Computed values

Measurements on unstrained C (R-3m) find a volume of 8.74 Å³/atom (diffraction). Within rev-vdW-DF2, rhombohedral graphite (C) ((0001)-plane biaxial strain: +0.75%) is found to have a V/N of 8.9 Å³ per atom.

Within PET-OMAD-S (machine-learned potential), the indium copper oxide InCu$_{3}$O$_{2}$ [R-3m, no. 166] (at 5 GPa) is found to have a V/N of 14.2 Å³ per atom.

When Ge (Fd-3m) is measured, the volume is 22.63 Å³/atom (diffraction). Within SevenNet-0 (machine-learned potential), Ge is found to have a V/N of 23.8 Å³ per atom.

In experiments on SeO2 (P42/mbc), the volume is 14.58 Å³/atom (139 K, diffraction). Within PBE+D3(BJ), SeO$_{2}$ [Pmc2$_{1}$, no. 26] is found to have a V/N of 14.7 Å³ per atom.

Within LDA, the molybdenum platinum selenide MoPtSe$_{4}$ [P-6m2, no. 187] is found to have a V/N of 19.7 Å³ per atom.

Within GGA-PBE, SnSi$_{3}$O$_{8}$ [Cmmm, no. 65] ((001)-plane biaxial strain: +1%) is found to have a V/N of 9.2 Å³ per atom.

Within PET-OMat-S (machine-learned potential), the molybdenum tungsten oxide MoW$_{2}$O$_{9}$ [Cmmm, no. 65] (-1.5% axial strain in the [001] direction) is found to have a V/N of 15.3 Å³ per atom.

ErNi4Ag [F-43m, No. 216] (-0.5% biaxial strain in the (001) plane) was studied in r²SCAN, where its V/N equals 13.6 Å³ per atom.

Ga3PAs2 [Imm2] was studied in GFN1-xTB (tight binding), where its V/N equals 23.4 Å³ per atom.

NaBaZrTaO$_{6}$ [F-43m, no. 216] was studied in SevenNet-l3i5 (machine-learned potential), where its V/N equals 14.1 Å³ per atom.

the scandium indium aluminum nitride Sc$_{2}$InAl$_{2}$N$_{5}$ [Immm, no. 71] was studied in GGA-PBEsol, where its V/N equals 10.5 Å³ per atom.

Within GGA-PBE, the silver barium gallium fluoride AgBaGaF$_{6}$ [P312, no. 149] is found to have a V/N of 17.8 Å³ per atom.

Within TPSS, SnSiO$_{4}$ [P-42$_{1}$m, no. 113] is found to have a V/N of 10.0 Å³ per atom.

In experiments on PbZrO3 (Pbam), the volume is 14.27 Å³/atom (100 K, diffraction). Within r²SCAN, cubic PbZrO$_{3}$ [Pm-3m, no. 221] is found to have a V/N of 14.4 Å³ per atom.

Within SevenNet-0 (machine-learned potential), the indium copper oxide InCuO [C2/m, no. 12] is found to have a V/N of 17.0 Å³ per atom.

the magnesium lead oxide MgPbO$_{2}$ [P4mm, no. 99] was studied in rev-vdW-DF2, where its V/N equals 17.5 Å³ per atom.